Computed values

## scheelite-type SrMoO4 (space group I41/a)
hybrid DFT (HSE06) results
volume: 14.8 Å3/atom
experimental value: volume = 14.55 Å³/atom (diffraction)

## hexagonal Sc3CuAl3Si2 (11-21) surface (space group P-62m, no. 189)
DFT (r2SCAN) results
γ_surf: 1.37 J m⁻²

## hexagonal MnAl2Si (space group P6_3/mmc, no. 194)
the RPA on formation and cohesion (on r²SCAN's orbitals) results
remark: from α-Mn
RPA energy of formation ΔEf: -0.23 eV atom⁻¹

## rhombohedral Sc3Zr2C2N2 (0001) surface (space group R-3m, no. 166)
DFT (r2SCAN) results
E_vac − EF: 4.68 eV

## tetragonal Nb4N5 (space group I4/m, no. 87), Cl_i center
DFT (r2SCAN) results
interstitial chlorine binding energy: -4.53 eV
volume occupied by a single inserted Cl atom: 9.0 Å³
M_tot(host cell + one Cl atom) − M_tot(host cell): 0.00 Bohr magnetons

## orthorhombic MnFeGa2 (space group Pmmm, no. 47)
DFT (r2SCAN) results
volume: 13.5 Å3/atom

## γ-ZrH (space group P42/mmc), (201) surface
DFT (r2SCAN) results
E_vac − EF: 3.47 eV

## W15NiRu48 (space group Fmm2)
DFT (r2SCAN) results
density: 14.23 g/cm3
formation energy ΔEcp relative to the most competing phases: 8 meV/atom
energy of cohesion: 6.71 eV atom⁻¹
DOS at the Fermi level: 0.92 per eV per atom

## tetragonal BaPdSn3 (space group I4mm, no. 107)
DFT (r2SCAN) results
density: 7.29 g/cm3
formation energy ΔEcp relative to the most competing phases: -55 meV/atom
energy of cohesion: 3.86 eV atom⁻¹
DOS at the Fermi level: 0.35 per eV per atom

## HgInPSe (space group Pmn21)
r²SCAN+rVV10 results
net spin moment: 0.00 μ_B/atom

## orthorhombic Sc5Rh2Al4 (space group Pbam, no. 55)
DFT (r2SCAN) results
density: 4.38 g/cm3
formation energy ΔEcp relative to the most competing phases: 31 meV/atom
energy of cohesion: 4.85 eV atom⁻¹
DOS at the Fermi level: 0.48 per eV per atom

## ZrGeO4 (space group I41/a), (001) surface, slab: large
the study of adsorption in HSE06+D4 (starting from r²SCAN's structures) results
E_ads of H2O (HSE06+D4): -1.00 eV
E_ads of NH3 (HSE06+D4): -1.13 eV
adsorption energy of H2O relative to that of NH3 at the HSE06-D4 level: 0.13 eV

## cubic Pr3SnN (space group Pm-3m, no. 221)
DFT (r2SCAN) results
heat of formation: -1.06 eV atom⁻¹

## triclinic V2Mo13 (space group P-1, no. 2)
DFT (r2SCAN) results
net spin moment: 0.00 μ_B/atom

## cubic La4As3 (110) surface (space group I-43d, no. 220)
DFT (r2SCAN) results
γ_surf: 0.95 J m⁻²

## cubic Rb2LiMoCl6 (space group Fm-3m, no. 225)
r²SCAN+U+rVV10 results
modulus of rigidity: 16 GPa
tensile modulus: 40 GPa

## monoclinic La2GaN3 (space group C2/c, no. 15)
r²SCAN+rVV10 results
volume: 15.4 Å3/atom

## monoclinic SrH(OH) (space group P2_1/m, no. 11)
hybrid DFT (HSE06) results
net spin moment: 0.00 μ_B/atom

## Zr2NiAs (space group P21/m), (111) surface, no spin
DFT (r2SCAN) results
γ_surf: 1.57 J m⁻²

## NaCl-type scandium monoarsenide
r²SCAN+rVV10 results
density: 4.90 g/cm3
energy of cohesion: 5.25 eV atom⁻¹
DOS at the Fermi level: 0.109 per eV per atom
experimental value: cohesive energy = 945 kJ/mol (heats of formation)

## L11 silver antimony ditelluride
DFT (PBEsol) results
bulk elastic modulus: 61 GPa
experimental value: AgSbTe2 (Fm-3m): bulk modulus = 45 GPa

## triclinic Ba3Sb2S7 (space group P1, no. 1)
r²SCAN+rVV10 results
heat of formation: -1.36 eV atom⁻¹

## β-Ga2O3 (space group C2/m)
G₀W₀@r²SCAN results
theoretical Eg,dir − Eg (G0W0, no excitonic effects): 0.09 eV

## tetragonal SrAg2Si2 (112) surface (space group I4/mmm, no. 139)
the study of adsorption in HSE06 (starting from r²SCAN's structures) results
adsorption energy E_ads of H at the HSE06 level: -0.462 eV
HSE06 adsorption energy of CO: -0.55 eV
HSE06 adsorption energy of H relative to that of CO: 0.09 eV

## cubic Cd3ZnS4 (space group P-43m, no. 215)
r²SCAN+rVV10 results
(001) surface energy (lowest-energy termination): 0.753 J m⁻²

## Cu9Al27SbAs17Se18 (space group Pmm2)
r²SCANh results
volume: 22.3 Å3/atom

## La3BO3N2 (space group Pnma)
DFT (r2SCAN) results
density: 6.43 g/cm3
formation energy ΔEcp relative to the most competing phases: 7 meV/atom
energy of cohesion: 6.74 eV atom⁻¹

## Sn2(BF4)F3 (space group P21/c)
r²SCAN+rVV10 results
density: 4.30 g/cm3
formation energy ΔEcp relative to the most competing phases: 8 meV/atom
energy of cohesion: 4.67 eV atom⁻¹

## hcp Mg (space group P63/mmc), (20-21) surface
r²SCAN+rVV10 results
γ_surf: 0.81 J m⁻²
experimental value: Mg (P63/mmc): mean surface energy = 0.79 J/m²

## zinc telluride (110) surface
band alignment in G0W0 (on r²SCAN's bands) results
E_vac − E_VBM at the G0W0 level: 6.20 eV
EA (G0W0): 3.58 eV
experimental value: ionisation energy = 5.76 eV ((110) face); ZnTe (zincblende, F-43m): electron affinity = 3.53 eV

## orthorhombic barium copper tin sulfide (space group Ama2, no. 40)
the study of doping limits (r²SCAN+rVV10, against HSE06's band edges) results
n-type dopability limit below the conduction-band minimum (CBM): 0.58 eV
p-type Fermi-level pinning energy above the valence-band maximum: 0.19 eV

## hexagonal SmPtP (space group P-6m2, no. 187)
DFT (r2SCAN) results
density: 10.52 g/cm3
formation energy ΔEcp relative to the most competing phases: -86 meV/atom
DOS at the Fermi level: 0.43 per eV per atom